1. CuIn5S8 [P-42m]: r²SCAN volume 25 Å³ per atom
2. Ga2Al4O9 [P-3c1], temperature: 300, grain: 1: r²SCAN lattice thermal conductivity along c at 300 K by the Boltzmann equation in r2SCAN 17.59 W/(m K)
3. Cs3In2Sb2 [Immm]: r2SCAN+rVV10, from the optical spectrum plasma energy of the free electrons 1.42 eV
4. MoCo3 [P-6m2]: r²SCAN largest atomic moment 1.96 μB, magnetisation 0.00 T, size of the spin polarisation at Fermi level 0.00 %, lead of parallel spins over the best other order -10 meV per magnetic atom
5. Ca2NiPd2 [Cmce]: r²SCAN density 5.82 g/cm³, energy above competing phases 28 meV/atom, cohesive energy 3.91 eV/atom, states at Fermi level 0.38 per eV per atom
6. Hf2CuSi4 [Cmcm], (010) surface: r2SCAN+rVV10 surface energy 2.1 J/m²
7. Y2S [P4/nmm]: r²SCAN bulk modulus 69 GPa
8. tetradymite-type Sb2Te2Se [R-3m]: G0W0@r2SCAN computed band gap by G0W0 to which the spectrum is moved 0.38 eV, computed band gap by G0W0 0.38 eV [expt.: band gap 0.34 eV (296 K, optical transmission)]